crystal; symmetry; case; method; remark; result; experiment
double perovskite Ba2O6SbY; -; Lu substituting for Y, 1 in 4; PBEsol; -; substitution energy 0.06 eV; -
tetragonal Cu3O4Sr; P4/mmm; neutral Cu vacancy (site 1 of 2), 32-atom cell, from the pure elements; PBEsol; doubtful; formation energy 1.27 eV; -
Ti6WIr5; Cmmm; neutral Ir vacancy (site 2 of 3), 36-atom cell; r2SCAN; -; largest displacement magnitude among host-lattice atoms 0.083 Å; -
orthorhombic AuGaTe2; Ibam; two-dimensional crystal, 1 layer; HSE06+D3(BJ); -; computed E_gap 1.93 eV; -
tetragonal CrNi4(110); I4/m; 11.7 Å film; mBEEF; -; mean density of states in a window of roughly ±0.2 eV centred on E_F 1.317 states/eV per atom; -
hexagonal Co7Ru5; P-6m2; Fe substituting for Co (site 2 of 4), 4.76% Fe; PBEsol; doubtful; "mean density of states in a window of roughly ±0.4 eV centred on E_F 1.084 states/eV per atom; spin polarization P close to the Fermi level -15.65 %; net spin magnetisation per cell 23.91 μ_B; maximum local spin moment 2.559 μ_B"; -
tetragonal In2S4Zn; P-42m; -; PBEsol; -; bulk modulus B_0 43 GPa; -
tetragonal AgAu5Ga2; I4/mcm; Pd substituting for Ag, 1 in 4; HSE06; -; mean density of states in a window of roughly ±0.4 eV centred on E_F 0.208 states/eV per atom; -
PdCoNiAuIn6; Pm; -; PET-OMat-S (machine-learned potential); -; atomic volume 20.0 Å³ per atom; -
cubic BiInMg; F-43m; -; PBEsol; without LO-TO splitting; maximum zone-center phonon frequency (no LO-TO splitting) 196 cm⁻¹; -
orthorhombic Cd4SSe2Te; Amm2; -; TASK; -; hole effective mass (harmonic mean over directions) 0.335 m₀; -
tetragonal BiIn2Sb; I-42d; -; PET-OMAD-S (machine-learned potential); -; E_f -0.01 eV per atom; -
W4Rh5Zn; P4/mmm; Ag substituting for Rh (site 2 of 3), 20% Ag; OFR2; -; mean density of states in a window of roughly ±0.4 eV centred on E_F 0.594 states/eV per atom; -
hexagonal BCaPdPt3; P6/mmm; -; HISS; -; bulk modulus B_0 161 GPa; -
cubic double perovskite Ba2BiLuO6; -; neutral Ba vacancy, 30-atom cell, from the pure elements; MACE-MPA-0 (machine-learned potential); -; formation energy 8.04 eV; -
orthorhombic Au2Mg3Y2; Cmmm; -; HSE06; -; atomic volume 24.2 Å³ per atom; -
rhombohedral Al4AuCa4Ge4Pd3; R3m; -; r2SCAN; -; computed E_gap 0.00 eV; -
cubic Rh3Sn7; Im-3m; neutral Sn vacancy (7-fold site), 40-atom cell, Sn-rich; optB88-vdW; doubtful: it includes the strain energy of another functional's geometry; formation energy 0.14 eV; -
CdI2-type S2Si; P-3m1; two-dimensional crystal, 3 layers; LDA; -; electron affinity 5.29 eV; -
SrPd3Au2; P6/mmm; neutral Sr interstitial, 36-atom cell, from the pure elements; r²SCAN+SOC; doubtful: it includes the strain energy of another functional's geometry; formation energy 0.02 eV; -
orthorhombic AlAu3Ga2; Pmmn; -; MACE-MPA-0 (machine-learned potential); -; "Hill-averaged shear modulus G_H 12.74 GPa; Hill Young's modulus E_H 36.14 GPa; ν_H 0.419; longitudinal acoustic velocity (polycrystalline average) 2.776 km/s; polycrystalline transverse sound velocity 1.038 km/s; Debye characteristic temperature from elastic data 134.5 K"; -
sillimanite (Al2SiO5); Pnma; -; PBEsol; -; "computed largest E_g near the Fermi energy 5.002 eV; computed highest occupied to lowest unoccupied eigenvalue gap 5.002 eV"; band gap 9.1 eV (single crystal, XPS valence edge plus core-level electron energy loss onset)
Cd6Se4TeS; C222; -; EV93; -; hole effective mass (harmonic mean over directions) 0.319 m₀; -
Al3Ge2Sc2; -; (100) thin film, about 10 Å thick (on the ordered crystal's own axes), with Mg for the outermost Al; HSE06; -; mean density of states in a window of roughly ±0.2 eV centred on E_F 0.280 states/eV per atom; -